Calculated properties

[DFT-LDA] TaAs (space group I41md), (100) surface, 3.4 Å film: VBM depth below vacuum = 5.18 eV
[TPSS] rocksalt silver(I) chloride, (001) slab, 16.3 Å film: VBM depth below vacuum = 5.42 eV [experiment: AgCl (Fm-3m): ionisation energy 7.55 eV (UPS)]
[HSE06 hybrid DFT] CuCl (space group P42/ncm), sheet, 3 layers: VBM depth below vacuum = 6.80 eV
[r2SCAN meta-GGA] α-PbO2-type stannic oxide (space group Pbcn), (001) slab, 5.3 Å film: VBM depth below vacuum = 7.69 eV [experiment: SnO2 (rutile, P42/mnm): ionisation energy 8.5 eV]
[DFT-LDA] GeSb2S2Te2 (space group R3m), sheet, 2 layers (remark: doubtful): VBM depth below vacuum = 3.54 eV
[AM05] trigonal InGa₂SbAs₂ (space group P3m1), (112̄0) slab, 8.6 Å film: VBM depth below vacuum = 4.73 eV
[PBE+D3(BJ)] rhombohedral BiSbSe₃ (space group R3m), ultrathin sheet, 1 layer (remark: doubtful): VBM depth below vacuum = 5.66 eV
[PBE+D3] trigonal GaAl₂N₃ (space group P3m1), (112̄0) slab, 6.2 Å film: VBM depth below vacuum = 5.71 eV
[r2SCAN meta-GGA] trigonal ordered In₀.₅Ga₀.₅Se (space group P3m1), ultrathin sheet, 3 layers (remark: doubtful): VBM depth below vacuum = 5.55 eV
[GGA-PBE] α-quartz SiO2 (space group P3121), (0001) surface, 9.1 Å film: VBM depth below vacuum = 8.36 eV [experiment: SiO2 (amorphous): ionisation energy 9.4 eV]
[PBE+D3(BJ)] trigonal Al₃P₂As (space group P3m1), (112̄0) slab, 9.8 Å film: VBM depth below vacuum = 5.55 eV
[DFT-LDA] monoclinic ordered In₀.₂₅Al₀.₅Ga₀.₂₅As₀.₇₅Sb₀.₂₅ (space group Cm), (010) slab, 10.4 Å film: VBM depth below vacuum = 5.10 eV
[DFT-LDA] rhombohedral Sb₂STe₂ (space group R3m), ultrathin sheet, 2 layers (remark: doubtful): VBM depth below vacuum = 5.93 eV
[GGA-PBE] orthorhombic strontium zirconium oxide (space group Pnma), (100) slab, 8.8 Å film: VBM depth below vacuum = 5.75 eV
[PBE+D3] KCu3S2 (space group C2/m), (100) surface, 13.2 Å film: VBM depth below vacuum = 3.35 eV
[r2SCAN meta-GGA] ordered Sn₀.₅Ge₀.₅Sb₂Se₄, ultrathin sheet: VBM depth below vacuum = 5.22 eV
[GGA-PBEsol] monoclinic ordered Sn₀.₅Ge₀.₅Te (space group Cm), (010) slab, 6.4 Å film: VBM depth below vacuum = 4.52 eV
[r2SCAN meta-GGA] tetragonal ordered InP₀.₆Sb₀.₄ (space group I4̄m2), (100) slab, 6.5 Å film: VBM depth below vacuum = 4.83 eV
[PBE+D3(BJ)] trigonal ordered InSe₀.₅S₀.₅ (space group P3m1), ultrathin sheet, 2 layers: VBM depth below vacuum = 5.75 eV
[GGA-PBE] cuprite (dicopper oxide), (111) slab, 9.8 Å film: VBM depth below vacuum = 4.76 eV [experiment: ionisation energy 5.54 eV (cuprite, simple cubic, (111) face, 300 K, photoemission with 6 eV laser light)]
[GGA-PBEsol] trigonal ordered Ga₀.₅Al₀.₅As (space group P3m1), (112̄0) slab, 4.0 Å film: VBM depth below vacuum = 5.66 eV
[r²SCAN+D3(BJ)] monoclinic Hf₂TiS₃Se₃ (space group Cm), ultrathin sheet, 2 layers: VBM depth below vacuum = 5.92 eV
[GGA-PBEsol] ScAlO3 (space group R3c), (11-20) surface, 10.1 Å film: VBM depth below vacuum = 6.68 eV
[r2SCAN meta-GGA] rhombohedral MgSiN₂ (magnesium silicon nitride) (space group R3̄m), (112̄0) slab, 5.7 Å film: VBM depth below vacuum = 4.83 eV